At the vdW-DF-cx level, IrRh in P4/mmm (-2.25% isotropic strain within the (001) plane) shows a volume of 13.5 Å³ per atom.
According to GGA-PBE, LaGaSe$_3$ in R-3c has a volume of 25.0 Å³ per atom.
According to GGA-PBEsol, MgHg$_4$Se$_3$Te$_2$ in R3m has a volume of 30.7 Å³ per atom.
At the SevenNet-l3i5 (machine-learned potential) level, In$_4$P$_3$As in P-4m2 shows a volume of 27.2 Å³ per atom.
At the r²SCAN level, magnesium metagermanate in Cm (ε_[100] = -0.5%, uniaxial) shows a volume of 10.7 Å³ per atom. In experiments on unstrained MgGeO3 (C2/c), the volume is 10.88 Å³/atom (293 K, diffraction).
At the CHGNet 0.3.0 (machine-learned potential) level, Li$_2$BiNbSe$_6$ in P4/m shows a volume of 27.1 Å³ per atom.
According to LDA, europium digermanide in P6/mmm has a volume of 21.3 Å³ per atom.
According to PET-OMat-S (machine-learned potential), L12 Pt$_3$Sn in Pm-3m has a volume of 16.7 Å³ per atom. When it is measured, the volume is 16.00 Å³/atom (diffraction).
At the r²SCAN+D3(BJ)-ATM level, Ga$_7$P$_6$As in Cm shows a volume of 20.4 Å³ per atom.
At the LDA level, C15 ZrZn$_2$ in Fd-3m (under 2.5 GPa) shows a volume of 15.2 Å³ per atom. In experiments on ZrZn2 (Fd-3m) at ambient pressure, the volume is 16.86 Å³/atom (diffraction).
According to SevenNet-0 (machine-learned potential), CSi5 in P-6m2 has a volume of 16.3 Å³ per atom.
According to revPBE, rock-salt indium nitride in Fm-3m has a volume of 13.2 Å³ per atom. Measurements on InN (P63mc) find a volume of 15.39 Å³/atom (diffraction).
According to MACE-MPA-0 (machine-learned potential), TaSi$_3$C$_2$Ge$_2$ in P3m1 (under 4 GPa) has a volume of 14.0 Å³ per atom.
According to PET-OMat-S (machine-learned potential), RuCo$_2$Ni in P4/mmm (remark: not the ground state) has a volume of 11.6 Å³ per atom.
At the PET-OMAD-S (machine-learned potential) level, PbSi2C2Sn in Imm2 shows a volume of 17.1 Å³ per atom.
According to PET-MAD-S 1.6 (machine-learned potential), In$_2$GaN$_3$ in Cm (-1% isotropic strain within the (010) plane) has a volume of 13.9 Å³ per atom.
According to GGA-PBEsol, PbSi$_3$CGe$_3$ in Pmm2 (+1% isotropic strain within the (100) plane) has a volume of 19.7 Å³ per atom.
According to PET-MAD-S 1.6 (machine-learned potential), LaAl$_3$C$_3$ in P6$_3$/mmc has a volume of 13.4 Å³ per atom.
At the GGA-PBE level, SrAsFeSnO$_6$ in R3 shows a volume of 13.6 Å³ per atom.
According to CHGNet 0.3.0 (machine-learned potential), Ag$_2$Co$_2$AlGaO$_6$ in Pmm2 (+2.4% isotropic strain within the (001) plane) (remark: not the ground state; doubtful: it relaxed to a cell whose proportions differ from the given one's by over 8%) has a volume of 12.4 Å³ per atom.
According to GGA-PBE, AgNiCu$_2$Al$_4$ in Pmmm has a volume of 13.9 Å³ per atom.
According to WC, cubic strontium zirconate in Pm-3m has a volume of 14.0 Å³ per atom. In the lab, SrZrO3 (Pnma) shows a volume of 13.79 Å³/atom (diffraction).
At the RPBE level, Cd$_2$AsCl in P3m1 (remark: doubtful: it relaxed to a cell whose proportions differ from the given one's by over 8%) shows a volume of 37.3 Å³ per atom.
At the GGA-PBE level, TmHo$_2$Co$_2$Ge$_7$ in Amm2 shows a volume of 18.2 Å³ per atom.
At the GGA-PBEsol level, Cd$_2$ZnSeTe$_2$ in P3m1 (+0.75% isotropic strain within the (0001) plane) shows a volume of 30.4 Å³ per atom.
At the MACE-MPA-0 (machine-learned potential) level, La2PbHfO6 in R-3 shows a volume of 16.7 Å³ per atom.
According to AM05, Sr$_3$P$_2$As$_4$I$_4$ in P3m1 has a volume of 34.6 Å³ per atom.
At the MACE-MPA-0 (machine-learned potential) level, Sn$_4$S$_5$Se$_3$ in R3m (-0.8% isotropic strain within the (0001) plane) shows a volume of 25.1 Å³ per atom.
According to PBE+D4, Ga$_2$PN in P-4m2 (under 8 GPa) has a volume of 14.6 Å³ per atom.
According to RPBE, PbGa$_5$P$_4$ in R3m has a volume of 23.4 Å³ per atom.
At the r²SCAN level, InNa$_3$O$_2$ in Pmmm shows a volume of 17.0 Å³ per atom.
According to SevenNet-0 (machine-learned potential), Li$_7$ZrO$_6$ in R3 has a volume of 10.1 Å³ per atom.